DFT results

crystal & symmetry & system & method & remark & top zone-centre optical mode [cm-1] & experiment \\
\hline
monoclinic GeSi$_{3}$ & #12 & - & Tersoff (force field) & without LO-TO splitting & 529 & Si0.75Ge0.25 (diamond-type random alloy, Fd-3m): highest zone-centre phonon 502 cm⁻¹ (film, 300 K, Raman scattering) \\
Mg2SSe & P-4m2 & -1% biaxial strain in the (001) plane & PBEsol & without LO-TO splitting & 332 & - \\
hexagonal Sc$_{2}$TiN$_{2}$O$_{2}$ & #187 & - & MACE-MPA-0 (machine-learned potential) & without LO-TO splitting & 754 & - \\
cubic PtAg$_{3}$ & #221 & biaxially strained by +0.75% in the (001) plane & PBEsol & without LO-TO splitting & 188 & - \\
hexagonal InAlTe$_{3}$ & #194 & - & PET-OMat-S (machine-learned potential) & without LO-TO splitting & 289 & - \\
orthorhombic Fe$_{2}$CoNi & #65 & - & EAM (force field) & without LO-TO splitting & 297 & - \\
rhombohedral NiAg & #166 & - & LDA & without LO-TO splitting & 264 & - \\
tetragonal Mn$_{2}$FePt & #123 & - & SevenNet-0 (machine-learned potential) & without LO-TO splitting & 244 & - \\
Pb3HfZr2Se9 & P3m1 & - & MACE-MPA-0 (machine-learned potential) & without LO-TO splitting & 228 & - \\
rutile germanium(IV) oxide & - & - & PBEsol & without LO-TO splitting & 817 & highest zone-centre phonon 870 cm⁻¹ (rutile, B2g Raman) \\
hexagonal LaHg$_{2}$ & #191 & -3% (0001) biaxial strain, out-of-plane dimension fixed & PET-OMat-S (machine-learned potential) & without LO-TO splitting & 130 & - \\
rhombohedral Ti$_{3}$V$_{2}$CN$_{4}$ & #166 & - & GFN1-xTB (tight binding) & without LO-TO splitting & 514 & - \\